Computed values

Formula & Symmetry & Method & Calculated band gap [eV] & observed \\
\hline
Au2 Pb2 Sn1 Tl1 & #115 & DFT-PBEsol & 0.0 & - \\
Nb1 S2 Sb1 & #187 & DFT (LDA) & 0.0 & - \\
SrMnZnAs2 & P3m1 & DFT (r2SCAN) & 0.7 & - \\
NH4B9N9(BF3)(B2F7) & P1 & hybrid DFT (HSE06) & 5.4 & - \\
orthorhombic LaGaO3 & #62 & DD-r²SCANH with spin-orbit coupling & 6.4 & band gap = 4.4 eV \\
BaSr3N2Cl2 & R3m & hybrid DFT (HSE06) & 2.4 & - \\
AcHO & P42/mmc & hybrid DFT (HSE06) & 4.0 & - \\
NaGeN & P63mc & hybrid DFT (HSE06) & 2.5 & - \\
Hg1 O6 Sb2 & #162 & DD-r²SCANH with spin-orbit coupling & 3.0 & - \\
Be2SnF6 & Cmmm & r²SCAN+rVV10 & 2.9 & - \\
Na2Li2CaP2 & R-3m & hybrid DFT (HSE06) & 1.9 & - \\
Ba2 S4 Ti1 & #62 & hybrid DFT (HSE06) & 3.0 & - \\
Al2 Ir1 Pt4 Si1 & #55 & DFT (r2SCAN) & 0.0 & - \\
Ag1 Al1 Ge1 Te4 & #82 & hybrid DFT (HSE06) & 1.1 & - \\
Mg2 Se4 Sn1 & #62 & DFT (r2SCAN) & 1.9 & - \\
K2 Ni1 Se2 & #71 & r²SCAN+rVV10 & 0.7 & - \\